BaCoS2O8 [C2/m] was studied in DFT-PBEsol, where its volume equals 13.7 Å³/atom. Within DFT-PBEsol, tetragonal FeNb5 [P4/mmm, No. 123] (-0.8% isotropic strain within the (001) plane) is found to have a volume of 16.2 Å³/atom. 3R-niobium diselenide (-1% isotropic strain within the (0001) plane) was studied in r2SCAN+D3(BJ), where its volume equals 21.7 Å³/atom. As measured, unstrained NbSe2 (R3m) has a volume of 21.62 Å³/atom (diffraction). hexagonal close-packed iridium (+2.4% isotropic strain within the (11-20) plane) was studied in DFT-HSE06, where its volume equals 14.5 Å³/atom. When unstrained Ir (Fm-3m) is measured, the volume is 14.15 Å³/atom (diffraction). Within SevenNet-0 (machine-learned potential), tetragonal InScN2 [P-4m2, No. 115] is found to have a volume of 15.3 Å³/atom. wurtzite zinc telluride [P63mc, No. 186] (-2.4% isotropic strain within the (10-10) plane) was studied in DFT-r2SCAN, where its volume equals 27.7 Å³/atom. When unstrained ZnTe (P63mc) is measured, the volume is 27.59 Å³/atom (diffraction). TaIrPtNi [I-4m2] was studied in DFT-PBEsol, where its volume equals 14.1 Å³/atom. Within WC, LiZrIrSi [F-43m] is found to have a volume of 14.6 Å³/atom.